Within r²SCAN, MgCdSn2As4 [I-4] is found to have a calculated VBM–CBM gap of 0.51 eV.

KCuSnSe3 [#15] was studied in HSE, where its calculated VBM–CBM gap equals 0.90 eV. Measurements on KCuSnSe3 (C2/c) find a band gap of 1.04 eV.

ZnBe3Te4 [#121] was studied in DD-r2SCANH with spin-orbit coupling, where its calculated VBM–CBM gap equals 2.78 eV.

Within GW (G₀W₀@r2SCAN), Mg7Sn8GeF48 [#148] (start: r²SCAN) is found to have a calculated VBM–CBM gap of 6.90 eV.

Within HSE, In2SiO5 [#58] is found to have a calculated VBM–CBM gap of 3.87 eV.

Within G0W0 with spin-orbit coupling, In4Sn3O12 [#2] is found to have a calculated VBM–CBM gap of 3.06 eV. As measured, In4Sn3O12 (phase not stated) has an optical gap of 3.5 eV (film, 1e+21 carriers per cm³, 298 K, rough value, sputtered at room temperature, degenerate n-type, optical transmission).

ferroelectric barium aluminate was studied in r²SCAN, where its calculated VBM–CBM gap equals 4.76 eV. In experiments on BaAl2O4 (P63), the optical gap is 6.5 eV (roughly, at 10 K, by ultraviolet excitation spectroscopy, on a powder).

TaO(AsO4) [Pnma] was studied in HSE, where its calculated VBM–CBM gap equals 5.46 eV.

V6Ni20ZnGa [#11] was studied in HSE, where its calculated VBM–CBM gap equals 0.00 eV.

Tl2HoInS4 [#166] was studied in HSE (remark: 4f levels left out), where its calculated VBM–CBM gap equals 1.64 eV.

Within r2SCAN+rVV10, Rb2BeSiTe2Se2 [#15] is found to have a calculated VBM–CBM gap of 2.17 eV.

Within r²SCAN, Ca4H5(NH)(NH2) [#8] is found to have a calculated VBM–CBM gap of 1.74 eV.

Ca2MnPtSi2O10 [#13] was studied in HSE, where its calculated VBM–CBM gap equals 1.39 eV.

Ag2SnTeSe2 [#36] was studied in r2SCAN+rVV10, where its calculated VBM–CBM gap equals 0.24 eV.

In2SbAs [#122] was studied in HSE, where its calculated VBM–CBM gap equals 0.32 eV. When InAs0.50Sb0.50 (alloy, zinc blende, F-43m) is measured, the band gap is 0.11 eV (film, 5 K, magneto-infrared transmission).

Within r2SCAN+rVV10, AgCu9Be5Si5Te20 [#82] is found to have a calculated VBM–CBM gap of 0.69 eV.

MoSb2O6(SO4)2 [#148] was studied in HSE, where its calculated VBM–CBM gap equals 3.50 eV.

NbSbO5 [#9] was studied in HSE, where its calculated VBM–CBM gap equals 4.16 eV.

In2(CN2)3 [R-3c] was studied in DD-r2SCANH with spin-orbit coupling, where its calculated VBM–CBM gap equals 4.47 eV.

elpasolite Cs2NaSbCl6 was studied in HSE, where its calculated VBM–CBM gap equals 3.88 eV.

HgZn3Si21P3 [#164] was studied in r2SCAN+rVV10 (remark: without spin-orbit coupling), where its calculated VBM–CBM gap equals 0.00 eV.

Within r2SCAN+rVV10, NaMg2GaTe4 [#62] is found to have a calculated VBM–CBM gap of 1.89 eV.

Within r²SCAN, CaZnGeO4 [#62] is found to have a calculated VBM–CBM gap of 3.21 eV.

Within PBE0, ThHf2O6 [#162] is found to have a calculated VBM–CBM gap of 6.95 eV.